Simulation summary

[LAK] orthorhombic SiSe2 (Ibam): volume = 30.0 Å³ per atom; vs lab value: volume 28.25 Å³/atom (diffraction)
[vdW-DF3-opt2] defect chalcopyrite CdIn2Te4 (I-4): volume = 35.3 Å³ per atom; vs lab value: volume 34.10 Å³/atom (diffraction)
[hybrid DFT (HSE06)] B2 caesium chloride: static dielectric constant = 9.1; vs lab value: static permittivity 7.2 (table mostly at 300 K)
[HSE06+D3] D024 Ni3Ti: volume = 10.8 Å³ per atom; vs lab value: volume 11.67 Å³/atom (diffraction)
[r2SCAN+D4] V2Ta Laves phase (Fd-3m): bulk modulus = 211 GPa; vs lab value: bulk modulus 200 GPa (C15, at low temperatures)
[PBE+D3] AlN (F-43m): highest phonon at Γ with LO-TO splitting = 889 cm⁻¹, LO phonon at Γ = 889 cm⁻¹; vs lab value: zone-centre LO phonon 902 cm⁻¹ (zincblende)
[r2SCANh] half-Heusler titanium cobalt antimonide: calculated least direct gap = 2.48 eV
[evGW0] rhombohedral caesium germanium bromide, using the r2SCAN-rVV10 relaxed structure: calculated least direct gap = 2.33 eV
[DFT-PBEsol] bismuth zinc oxyborate (Bi2ZnB2O7) (Pba2): electronic permittivity = 4.71
[an optimally tuned hybrid] Tb2Ba3P4S16 (Pbcn), structure relaxed at the r²SCAN level (remark: 4f levels left out): calculated band gap = 4.23 eV
[r2SCANh] VNaSi2O6 (C2/c) (remark: in its own antiferromagnetic order): magnetic moment = 0.00 μB per atom
[r2SCAN+rVV10] NaH (Fm-3m): cohesive energy = 2.03 eV per atom; vs lab value: cohesive energy 1.98 eV per atom